Computed values

Compound; Space group; Functional; Result; experimental value
La2MgAu4Zn3; P-4m2; r²SCAN; "imaginary dielectric function ε_2 (interband only) at 3 eV 8.1; imaginary dielectric function ε_2 (interband only) at 5 eV 7.6"; -
Cr₄ZnC₂P; P6̄m2; r²SCAN + spin-orbit coupling; "μ_orb of P (spins ∥ c) 0.003 μ_B; m_orb(P) for M ∥ a 0.000 μ_B"; -
NbTeSe; R3m; r²SCAN+rVV10; "elastic stiffness constant C11 126 GPa; elastic stiffness constant C12 39.6 GPa; elastic stiffness constant C13 11.1 GPa; elastic stiffness constant C33 47.9 GPa; elastic stiffness constant C44 14.8 GPa; elastic stiffness constant C14 4.2 GPa"; -
Sc₂TiRh₃; Cmmm; r²SCAN; "average Bader volume of Sc 10.0 Å^3; average Bader volume of Ti 9.8 Å^3; average Bader volume of Rh 22.0 Å^3"; -
Y₂MgRh₂; Immm; r²SCAN; bulk elastic modulus 97 GPa; -
BaCrSi4O10; P4/ncc; r²SCAN+U; "largest sphere-integrated spin magnetic moment 3.01 μ_B; altermagnetic stabilisation energy, min E_other − min E_AM -0.1 meV per magnetic atom"; -
NaHBrCl; Cm; r²SCAN+rVV10 shifted to the HSE06 gap; "direct-transition absorption onset at α = 1 × 10⁴ cm⁻¹ 5.91 eV; calculated blueshift of the absorption onset from the bandgap 0.09 eV; direct-transition absorption onset at α = 10 × 10⁴ cm⁻¹ 6.56 eV; coefficient of direct absorption for 589 nm light 0.00 per μm; ideal solar cell efficiency η (thickness L = 0.5 μm, direct absorption) 0.0 %"; -
RbTlPuSe₃; P2₁/m; HSE; calculated band-gap energy 0.8 eV; -
EuCr₂As₂; I4/mmm; r²SCAN; "europium electric field gradient (V_zz) -2.87 ×10²¹ V/m²; EFG asymmetry (Eu) 0.20; Eu NQCC (absolute value) 62.8 MHz; position of the highest-frequency peak in the europium NQR spectrum 18.7 MHz; chromium electric field gradient (V_zz) 2.16 ×10²¹ V/m²; EFG asymmetry (Cr) 0.26"; -
BaAg₆Sn₂; P4/mmm; r²SCAN; "orbital-resolved DOS at E_F for Ba 5d (eV⁻¹ per Ba atom) 0.36; orbital-resolved DOS at E_F for Ag 4d (eV⁻¹ per Ag atom) 0.043; orbital-resolved DOS at E_F for Sn 5s (eV⁻¹ per Sn atom) 0.056; orbital-resolved DOS at E_F for Sn 5p (eV⁻¹ per Sn atom) 0.49"; -
LaSc2ZrO; P4/mmm; r²SCAN; "oxygen electric field gradient (V_zz) -0.13 ×10²¹ V/m²; EFG asymmetry (O) 0.00; O NQCC (absolute value) 0.083 MHz; position of the highest-frequency peak in the oxygen NQR spectrum 0.025 MHz"; -
K3NpF8; I4/mmm; r²SCAN+U; magnetic moment at the Np site 1.80 μ_B; -
BaHfSe₃; C222₁; HSE; calculated band-gap energy 0.2 eV; -
Ta14NbSn; Cmmm; r²SCAN; "nearest-neighbour Ta–Ta distance 2.78 angstrom; first-neighbor distance r(Ta–Nb) 2.86 angstrom; first-neighbor distance r(Ta–Sn) 2.88 angstrom"; -
SrMgCu₁₀; Pmmm; r²SCAN; bulk elastic modulus 105 GPa; -
CaMnN2; Pnma; r²SCAN; bulk elastic modulus 94 GPa; -
C₁₆H₁₄N₂O₂S; P1̄; r²SCAN + spin-orbit coupling; "spin-splitting energy ΔE (VB) 0.00 meV; VB spin-splitting coefficient α 0.00 eV Å; spin-splitting energy ΔE (CB) 0.00 meV; conduction-band spin-splitting constant α 0.00 eV Å"; -
Y₂O₂S; P6₃/mmc; r²SCAN + spin-orbit coupling; r2SCAN+SOC band gap 3.22 eV; Y2O2S (P-3m1): band gap = 4.6 eV
Sn6As2Te3Se; C2/m; r²SCAN+rVV10; "elastic stiffness constant C44 42.4 GPa; elastic stiffness constant C55 20.9 GPa; elastic stiffness constant C66 16.6 GPa; elastic stiffness constant C15 12.3 GPa; elastic stiffness constant C25 -7.3 GPa; elastic stiffness constant C35 -6.7 GPa"; -
Mg2Ir3Sn; R-3m; r²SCAN; "plasma energy ħω_p 2.96 eV; root-mean-square Fermi velocity 3.15 ×10⁵ m/s; electrical resistivity times electron MFP 19.2 ×10⁻¹⁶ Ω m²; lowest Drude plasma frequency 2.63 eV; maximum Drude plasma frequency 3.53 eV; ρλ product along the best axis 15.4 ×10⁻¹⁶ Ω m²"; -
BaEuF₅; C2/c; r²SCAN shifted to the HSE06 gap; "zero-frequency electronic refractive index 1.50; clamped-ion dielectric permittivity ε(∞) 2.26; refractive index at 589 nm 1.51; long-wavelength Δn 0.018; birefringence at 589 nm 0.019; Abbe number V_d 110"; -
LaHfPd₂; R3̄m; r²SCAN; g(E_F) 0.75 per eV per atom; -
Bi₂ScIrO₈; Cmmm; r²SCAN; formation energy per atom -1.5 eV atom⁻¹; -
NbV4W; F-43m; r²SCAN; "rigidity modulus 85.6 GPa; elastic modulus (E) 228 GPa; Poisson's ratio σ 0.33; crystal density 9.14 g cm⁻³; bulk modulus B 225 GPa; elastic anisotropy index Aᵁ 0.00"; -